Calculated properties

CsAlSe2 in Ama2, Cd substituting for Al, 1 in 8 | r2SCAN | cell parameter a 6.194 Å | cell parameter along the b axis 13.16 Å | c lattice constant 7.693 Å | mean dopant–neighbour distance over the 4 closest atoms 2.654 Å | relative change in volume per atom 1.086 %
Pb5STe4 in R-3m | HSE06 | cell parameter a 4.528 Å | c lattice constant 55.47 Å | crystallographic density D_x 7.984 g/cm3 | mean nearest-neighbour distance 3.182 Å | shortest interatomic distance d_min 3.046 Å
K2PdO2 in Cmc2_1, Na_K center (18-fold site), 1-in-12 replacement | r2SCAN | cell parameter a 3.122 Å | cell parameter along the b axis 11.07 Å | c lattice constant 9.431 Å | mean dopant–neighbour distance over the 2 closest atoms 2.366 Å | relative change in volume per atom -1.253 %
Ta4InC2P in P-6m2, Hf_Ta center (site 1 of 2), 1-in-16 replacement | r2SCAN | cell parameter a 3.244 Å | c lattice constant 12.90 Å | mean dopant–neighbour distance over the 3 closest atoms 2.264 Å | relative change in volume per atom 0.608 %
Ge6S3SeTe2 in P1, As_Te center (site 1 of 2), 1-in-4 replacement | PBEsol | cell parameter a 3.874 Å | cell parameter along the b axis 7.014 Å | c lattice constant 10.27 Å | mean dopant–neighbour distance over the 6 closest atoms 2.705 Å | relative change in volume per atom -4.069 %
LiSr3IrO6 in R-3c, Pd_Ir center, 1-in-4 replacement | r2SCAN | cell parameter a 9.626 Å | c lattice constant 11.14 Å | mean dopant–neighbour distance over the 6 closest atoms 2.020 Å | relative change in volume per atom 0.132 %
BaCaCd in P2_1/m | r2SCAN | cell parameter a 4.433 Å | cell parameter along the b axis 4.802 Å | c lattice constant 12.27 Å | crystallographic density D_x 3.747 g/cm3 | mean nearest-neighbour distance 3.266 Å | average distance from Cd to its 2 nearest neighbors 2.971 Å
Ni2CuAl in R-3m, Ag_Ni center (next to 3 Al and 9 Ni), doped with 25% silver | r2SCAN | cell parameter a 2.670 Å | c lattice constant 49.43 Å | mean dopant–neighbour distance over the 12 closest atoms 2.717 Å | relative change in volume per atom 9.205 %
In3GaP2As2 in Fmm2, Ge_As center, 1-in-8 replacement | r2SCAN | cell parameter a 8.295 Å | cell parameter along the b axis 8.342 Å | c lattice constant 11.84 Å | mean dopant–neighbour distance over the 4 closest atoms 2.558 Å | relative change in volume per atom 0.134 %
Ti3Ir2Sn3 in P-62m, Nb substituting for Ti, 1 in 9 | r2SCAN | cell parameter a 7.449 Å | c lattice constant 2.976 Å | mean dopant–neighbour distance over the 12 closest atoms 2.914 Å | relative change in volume per atom 0.486 %
LaIr2Si2 in P4/nmm | r2SCAN | cell parameter a 4.201 Å | c lattice constant 9.994 Å | crystallographic density D_x 10.91 g/cm3 | mean nearest-neighbour distance 2.600 Å | average distance from Si to its 4 nearest neighbors 2.451 Å [experimental value: a = 4.187, c = 9.938 Å (powder XRD)]
Co2AlSi2 in P-3m1, As_Co center, doped with 5.56% arsenic | r2SCAN | cell parameter a 3.947 Å | c lattice constant 4.568 Å | mean dopant–neighbour distance over the 11 closest atoms 2.604 Å | relative change in volume per atom 2.408 %